* Mg3In2O6 (R3m): HSE06 electron effective mass m* 0.36 mₑ
* SbAsTe3 (C2/m): MS0 (remark: doubtful: it includes the strain energy of another functional's geometry) formation energy from the elements 0.0 eV atom⁻¹
* V4Pt3Co (P4/mmm): r2SCAN (remark: doubtful: it includes the strain energy of another functional's geometry) formation energy from the elements -0.3 eV atom⁻¹
* DyKTe2 (R-3m): r2SCAN cell volume per atom 36 Å³ per atom
* Cr2Ir (Cmcm): N12 computed band gap Eg 0.0 eV
* simple hexagonal Si, initialized in the P6/mmm phase: OFR2 cell volume per atom 15 Å³ per atom [experimental value: Si (Fd-3m): volume = 20.02 Å³/atom (diffraction)]
* Ag2LuNaCl6 (R3), pressure: 6 GPa: PBEsol electron effective mass m* 0.39 mₑ
* La2LiO3H (Immm), shear strain of +4.5% between the [100] and [010] directions: MS-PBEl electron effective mass m* 0.66 mₑ
* ordered Sc0.625Ga0.375N (Cmm2): PET-OMat-S (machine-learned potential) Debye temperature derived from elastic moduli 682.2 K
* Mg2Fe2OTe3 (P-4m2), 90° spiral spin structure: PBEsol average distance from each atom to its closest neighbor 2.351 angstrom
* ICl3 (P-1), pressure: 1 GPa: mTASK (remark: doubtful) electron effective mass m* 0.80 mₑ
* NaF2H (R-3m): r2SCAN+rVV10 cell volume per atom 11 Å³ per atom [experimental value: volume = 11.98 Å³/atom (diffraction)]